First-principles data

Calculations on hexagonal GaInSe₂ in P6̄m2, No. 187 with LDA (remark: doubtful: it includes the strain energy of another functional's geometry) yield an enthalpy of formation of -0.49 eV per atom.
Experiment gives unstrained Ti2La2O7 (P21) a volume of 12.65 Å³/atom (diffraction). Calculations on orthorhombic Ti₂La₂O₇ in Cmc2₁, No. 36 (-1.5% (010) biaxial strain) with SevenNet-l3i5+D3(BJ) (machine-learned potential) yield an average volume per atom of 12.4 Å3/atom.
Calculations on L12 Fe3Pd in Pm-3m with vdW-DF-cx yield a magnetic moment of 2.08 μB/atom.
With SevenNet-l3i5 (machine-learned potential), we obtain for orthorhombic Os₂ThB₂ in Fddd, No. 70 (+1.5% biaxial strain parallel to (010), zero out-of-plane strain) (remark: without LO-TO splitting) a highest optical phonon frequency at Γ of 768 cm-1.
With LAK, we obtain for hexagonal MoB₂ in P6₃/mmc, No. 194 (+4.5% biaxial strain parallel to (112̄0), zero out-of-plane strain) a density of states within about 0.2 eV of the Fermi energy of 0.182 states/eV per atom.
Calculations on orthorhombic AlAgKF₅ in Pmmm, No. 47 with PBEsol yield an average volume per atom of 15.0 Å3/atom.
When MnCuO2 (C2/m) at ambient pressure is measured, the volume is 11.38 Å³/atom (diffraction). With PBE, we obtain for triclinic MnCuO₂ in P1̄, No. 2 (under 1.5 GPa) an average volume per atom of 11.6 Å3/atom.
Calculations on trigonal AlInBN₃ in P3m1, No. 156 with PBE yield a hole conductivity effective mass (directional harmonic mean) of 0.570 m_0.
With PBE+U, we obtain for NaCr3Al4O12 in R-3 a magnetic moment of 0.35 μB/atom.
With revPBE, we obtain for cubic perovskite TiPbO₃ a hole conductivity effective mass (directional harmonic mean) of 0.474 m_0.
Measurements on YAlO3 (P63/mmc) find a volume of 12.34 Å³/atom (diffraction). Calculations on trigonal YAlO₃ in P3m1, No. 156 with PBE yield an average volume per atom of 12.6 Å3/atom.
Calculations on Mg2HgZn2Te5 in R3m (R3m order with 12% unlike pairs) with PBE yield an enthalpy of formation of -0.54 eV per atom.